Simulation summary

Compound  Space group  System  Functional  Result  measured
L12 ScGa3  Pm-3m  -0.75% biaxial strain in the (111) plane  PBEsol  lattice parameter a 4.039 Å; density 6.404 g cm⁻³; avg. NN distance r_NN 2.843 Å; smallest first-neighbour distance of scandium 2.843 Å; distance from Sc to its farthest first-shell neighbor 2.869 Å; out-of-plane strain normal to (111) 0.582 %  unstrained ScGa3 (cubic AuCu3-type, Pm-3m): a = 4.092 Å (powder X-ray diffraction)
AlInN₂  P3m1  (0001) plane strained biaxially by -0.8%  PBEsol  lattice parameter a 3.281 Å; c-axis lattice parameter 5.479 Å; density 5.522 g cm⁻³; avg. NN distance r_NN 1.949 Å; smallest first-neighbour distance of indium 2.091 Å; distance from In to its farthest first-shell neighbor 2.174 Å  -
bcc barium  -  under 3 GPa  PBEsol  lattice parameter a 4.510 Å; density 4.971 g cm⁻³; avg. NN distance r_NN 3.906 Å; smallest first-neighbour distance of barium 3.906 Å; distance from Ba to its farthest first-shell neighbor 3.906 Å; volume change -21.15 %  Ba (bcc, Im-3m) at ambient pressure: a = 5.013 Å, density 3.6 g/cm³ (293 K)
layered LiCoO2  R-3m  -0.75% biaxial strain in the (0001) plane  PBEsol  lattice parameter a 2.794 Å; c-axis lattice parameter 13.87 Å; density 5.200 g cm⁻³; avg. NN distance r_NN 1.945 Å; smallest first-neighbour distance of cobalt 1.902 Å; distance from Co to its farthest first-shell neighbor 1.902 Å  unstrained LiCoO2 (layered rhombohedral, R-3m): a = 2.817, c = 14.045 Å; unstrained LiCoO2 (α-NaFeO2 type, R-3m): density 5.1 g/cm³ (theoretical (X-ray) density)